Computed values

crystal & symmetry & system & theory & remark & result & measured \\
\hline
NaBaLaBr6 & P3 & -0.5% biaxial strain in the (0001) plane & HSE06+BSE & doubtful & binding energy of the lowest direct exciton 0.969 eV; energy of the lowest bright exciton 4.413 eV; refractive index at 589 nm with excitons 2.050 & - \\
Fe2PtCu2Ni2 & C2/m & - & GGA-PBEsol & - & formation energy 0.0 eV per atom & - \\
PbZnS2 & P3m1 & at 2 GPa & GGA-PBEsol & - & mean electron effective mass 0.39 electron masses & - \\
TaTi₃Si₄C₈ & R3m & - & AM05 & - & density of states within about 0.4 eV of the Fermi level 0.177 states/eV per atom & - \\
C₂H₃AuClN & P2₁/m & at p = 2 GPa & evGW0@r2SCAN & - & calculated smallest direct gap 5.655 eV & - \\
Sb₄Te₃ & R-3m & (0001) in-plane biaxial strain of -1.5% & optPBE-vdW & - & volume 34 Å³ per atom & unstrained Sb4Te3 (R-3m): volume = 31.50 Å³/atom (293 K, diffraction) \\
V₂Se₅ & Pmmn & - & HISS & - & calculated smallest direct gap 1.545 eV & - \\
ZrPt3S4Se4 & P3m1 & at 1 GPa & HSE06+D3(BJ) & - & calculated band gap 0.0 eV & - \\